DFT results

| formula | symmetry | case | experimental value | method | remark | result |
|---|---|---|---|---|---|---|
| orthorhombic Ba2Sn | Pnma, no. 62 | - | - | r2SCAN meta-GGA | - | bulk modulus 22 GPa |
| chalcopyrite MgSiP2 | I-42d, no. 122 | - | - | TASK | - | calculated difference between the minimum direct gap and the fundamental gap with the TASK functional 0.00 eV |
| tetragonal Ta2Si | I4/mcm, no. 140 | - | - | DFT (PBEsol) | - | resistivity of a square wire of width 8 nm at 300 K, including spin-orbit coupling 46.2 uOhm cm |
| tetragonal LaYIn6 | P4/mmm, no. 123 | - | - | r2SCAN meta-GGA | - | mass per unit volume 7.39 g/cm³; decomposition energy (negative if stable) 3 meV per atom; atomisation energy per atom 3.37 eV/atom; density of states at the Fermi level 0.51 per eV per atom |
| tetragonal Dy2O2Te | I4/mmm, no. 139 | - | - | HSE06 hybrid DFT | 4f levels left out | calculated VBM–CBM gap 1.7 eV |
| Bi2TeS2 | Pnma | - | - | HSE06 hybrid DFT | - | calculated VBM–CBM gap 1.1 eV |
| hexagonal Zr4AlC3 | P6_3/mmc, no. 194 | - | - | r2SCAN meta-GGA | - | formation energy -0.9 eV/atom |
| monoclinic AsSe2 | P2_1, no. 4 | - | - | rev-vdW-DF2 | - | mass per unit volume 5.22 g/cm³; decomposition energy (negative if stable) 37 meV per atom |
| tetragonal Cu2ZnSiSe4 | I-42m, no. 121 | temperature: 300, mass of: Se, mass: 127.6 | - | Boltzmann equation in r2SCAN, with Se's mass set to 127.6 | - | average lattice thermal conductivity at 300 K (BTE, r2SCAN) with the atomic mass of one element changed 6.22 W/mK; lattice thermal conductivity along the most conductive direction at 300 K (BTE, r2SCAN, atomic mass of one element changed) 6.53 W/mK; minimum over directions of the lattice thermal conductivity κl at 300 K from r2SCAN Boltzmann transport with mass substitution on one element 5.60 W/mK; κL,max/κL,min at 300 K (r²SCAN, BTE, mass of one element modified) 1.17; isotopically pure average lattice thermal conductivity at 300 K (r2SCAN, BTE, one element's mass changed) 6.40 W/mK; average frequency-normalised phonon broadening at 300 K from Boltzmann transport in r2SCAN with a modified mass for one element 1.30 % |
| hexagonal Sc3Tc | P6_3/mmc, no. 194 | (20-21) surface plane | - | r2SCAN+rVV10 | - | E_surf 1.4 J/m² |
| tetragonal Al2GeS | I-42d, no. 122 | - | - | r2SCANh | - | εs 12 |
| K2LiAlAs2 | Ibam | - | - | r2SCAN+rVV10 | - | shear modulus of elasticity 19 GPa; Young modulus 48 GPa |
| tetragonal Sc3ZrCu2 | P4/mmm, no. 123 | - | - | r2SCAN+rVV10 | - | bulk modulus 87 GPa |
| Sr2CuGaO3S | P4/nmm | - | band gap = 2.43 eV (powder, diffuse reflectance) | r2SCAN meta-GGA | - | calculated VBM–CBM gap 1.2 eV |
| Nowotny–Juza LiZnAs | - | - | - | harmonic phonons in HSE06 (as a correction to r2SCAN's) | - | HSE06 mean phonon frequency ⟨ω⟩ 205 cm⁻¹; ZPE (HSE06) 38.2 meV per atom; minimum phonon frequency over cell-doubling q-points from HSE06 (negative values denote imaginary frequencies) 72 cm⁻¹; highest HSE06 phonon frequency 373 cm⁻¹; per-axis RMS thermal displacement of Zn atoms at 0 K from HSE06 0.04719 Å |
| trigonal CdSb2O6 | P-31m, no. 162 | - | - | the Bethe-Salpeter equation for an X-ray absorption spectrum (on r2SCAN's bands) | - | σ_abs at the first O K-edge XAS peak (BSE) 2.01 Mb |